Calculated properties

When Mn replacing W (MnW) in scheelite calcium tungstate (12.5% Mn-doped) is calculated with DFT (r2SCAN) (remark: doubtful), the theoretical largest E_g near the Fermi energy is 1.220 eV. We ran DD-r²SCANH on a neutral O interstitial in SrMg2Ti2O7 [Imm2] (24-atom cell) and found that its theoretical largest E_g near the Fermi energy is 4.664 eV and its theoretical E_gap (HOMO-LUMO) is 4.664 eV. When Nb replacing Lu (Nb_Lu) in zircon-type lutetium orthovanadate (1/6 substitution) is calculated with DFT (r2SCAN), the theoretical largest E_g near the Fermi energy is 3.004 eV and the theoretical E_gap (HOMO-LUMO) is 0.137 eV. In experiments on undoped LuVO4 (I41/amd), the band gap is 3.79 eV (normal-incidence reflectance maximum). When 2H-copper aluminum oxide [P63/mmc] is calculated with HLE17, the theoretical largest E_g near the Fermi energy is 2.472 eV and the theoretical E_gap (HOMO-LUMO) is 2.472 eV. We ran TM on Au replacing Nb (AuNb) in monoclinic aluminum niobate (1/6 substitution) (remark: doubtful) and found that its theoretical largest E_g near the Fermi energy is 1.260 eV. We ran HLE17 on a neutral Ga-site vacancy (VGa) in In2GaN3 [P31m] (periodic cell with 36 atoms) and found that its theoretical largest E_g near the Fermi energy is 0.431 eV and its theoretical E_gap (HOMO-LUMO) is 0.431 eV. We ran hybrid DFT (HSE06) on Zn substituting for Au in Cs3Au2I [P4/mmm] (12.5% Zn) (remark: doubtful: a missing or small moment may come from starting with too little spin, or none) and found that its theoretical largest E_g near the Fermi energy is 1.584 eV, its net spin magnetisation per cell is 0.000 Bohr magnetons and its highest spin magnetic moment among all atomic sites is 0.000 Bohr magnetons. We ran DFT-PBEsol on yttrium-site manganese in Y₃ScO₆ [R-3] (8.33% Mn) and found that its theoretical largest E_g near the Fermi energy is 1.236 eV and its theoretical E_gap (HOMO-LUMO) is 1.236 eV.